formula, symmetry, method, result, measured
tetragonal In2GeSe, I-42d, HSE06, Young's modulus E from the HSE06 hybrid functional 58 GPa; G_HSE06 23 GPa; elastic bulk modulus 47.9 GPa, -
tetragonal In2Ba3O6, I4/mmm, HSE06, Young's modulus E from the HSE06 hybrid functional 107 GPa; G_HSE06 40 GPa; elastic bulk modulus 99.8 GPa, -
orthorhombic SnSr2S5, P2_12_12, HSE06, Young's modulus E from the HSE06 hybrid functional 65 GPa; modulus of elasticity in shear 25.8 GPa; bulk modulus K at the HSE06 level 44 GPa; Poisson ratio of the polycrystal 0.257, -
orthorhombic SnCaBa, Pnma, HSE06, Young's modulus E from the HSE06 hybrid functional 48 GPa; modulus of elasticity in shear 19.6 GPa; bulk modulus K at the HSE06 level 29 GPa; Poisson ratio of the polycrystal 0.224, -
hexagonal Mo3Ni2O8, P6_3mc, HSE06, Young's modulus E from the HSE06 hybrid functional 174 GPa; modulus of elasticity in shear 64 GPa; elastic bulk modulus 194 GPa; longitudinal sound velocity vL 6.67 km/s, -
Ga2SiTe, P-4m2, HSE06, Young's modulus E from the HSE06 hybrid functional 89 GPa; modulus of elasticity in shear 35.9 GPa; bulk modulus K at the HSE06 level 57 GPa; Poisson ratio of the polycrystal 0.241, -
Magnéli phase Ti4O7, -, HSE06, Young's modulus E from the HSE06 hybrid functional 215 GPa; G_HSE06 82 GPa; elastic bulk modulus 189.1 GPa, -
orthorhombic AlYO3, -, HSE06, Young's modulus E from the HSE06 hybrid functional 314 GPa; modulus of elasticity in shear 125.4 GPa; elastic bulk modulus 210 GPa, bulk modulus = 192 GPa
hexagonal Ca4H6O, P6_3mc, HSE06, Young's modulus E from the HSE06 hybrid functional 47 GPa; G_HSE06 18 GPa; bulk modulus K at the HSE06 level 42 GPa; specific Young's modulus 24.0 GPa cm³/g, -
orthorhombic ScAsO3, Pnma, HSE06, Young's modulus E from the HSE06 hybrid functional 184 GPa; G_HSE06 72 GPa; bulk modulus K at the HSE06 level 135 GPa; specific Young's modulus 39.3 GPa cm³/g, -
monoclinic PbBa2O3, P2_1/c, HSE06, Young's modulus E from the HSE06 hybrid functional 60 GPa; G_HSE06 23 GPa; elastic bulk modulus 47.9 GPa, -
Y3CoO6, Cmc21, HSE06, Young's modulus E from the HSE06 hybrid functional 164 GPa; modulus of elasticity in shear 62.9 GPa; bulk modulus K at the HSE06 level 139 GPa, -
MgNb2O6, Pbcn, HSE06, Young's modulus E from the HSE06 hybrid functional 196 GPa; modulus of elasticity in shear 76.6 GPa; bulk modulus K at the HSE06 level 150 GPa, -
trigonal CrYTeO6, P-31c, HSE06, Young's modulus E from the HSE06 hybrid functional 211 GPa; modulus of elasticity in shear 82 GPa; bulk modulus K at the HSE06 level 163 GPa, -
RbTmW2O8, P-3m1, HSE06, Young's modulus E from the HSE06 hybrid functional 39 GPa; G_HSE06 16 GPa; elastic bulk modulus 24.1 GPa, -
johannsenite (MnCaSi2O6), -, HSE06, Young's modulus E from the HSE06 hybrid functional 137 GPa; modulus of elasticity in shear 54 GPa; elastic bulk modulus 97 GPa; minimum shear modulus 32.5 GPa; Ranganathan–Ostoja-Starzewski index of elastic anisotropy 0.991, "bulk modulus = 97.3 GPa (single crystal, high-pressure single-crystal X-ray diffraction)"
orthorhombic SnBaS3, Pnma, HSE06, Young's modulus E from the HSE06 hybrid functional 67 GPa; modulus of elasticity in shear 26.1 GPa; bulk modulus K at the HSE06 level 50 GPa; Poisson ratio of the polycrystal 0.277, -
CaLa2SnO6, R-3, HSE06, Young's modulus E from the HSE06 hybrid functional 145 GPa; G_HSE06 57 GPa; elastic bulk modulus 104.8 GPa, -
orthorhombic V2Bi24O41, P222, HSE06, Young's modulus E from the HSE06 hybrid functional 62 GPa; modulus of elasticity in shear 24.2 GPa; bulk modulus K at the HSE06 level 49 GPa; Poisson ratio of the polycrystal 0.286, -
orthorhombic AlLuO3, Pnma, HSE06, Young's modulus E from the HSE06 hybrid functional 321 GPa; G_HSE06 128 GPa; bulk modulus K at the HSE06 level 218 GPa; specific Young's modulus 38.4 GPa cm³/g, -
triclinic CuMn2V3P6O24, P1, HSE06, Young's modulus E from the HSE06 hybrid functional 120 GPa; modulus of elasticity in shear 44.5 GPa; bulk modulus K at the HSE06 level 133 GPa, -
orthorhombic Ti2FeO5, Cmcm, HSE06, Young's modulus E from the HSE06 hybrid functional 182 GPa; modulus of elasticity in shear 68.1 GPa; bulk modulus K at the HSE06 level 190 GPa, -
orthorhombic Gd2TeO6, P2_12_12_1, HSE06, Young's modulus E from the HSE06 hybrid functional 164 GPa; G_HSE06 63 GPa; bulk modulus K at the HSE06 level 136 GPa; specific Young's modulus 22.6 GPa cm³/g, -
ZrSnO4, Cmmm, HSE06, Young's modulus E from the HSE06 hybrid functional 261 GPa; modulus of elasticity in shear 101 GPa; elastic bulk modulus 213 GPa; minimum shear modulus 40.6 GPa; amorphous-limit thermal conductivity 1.625 W m⁻¹ K⁻¹, -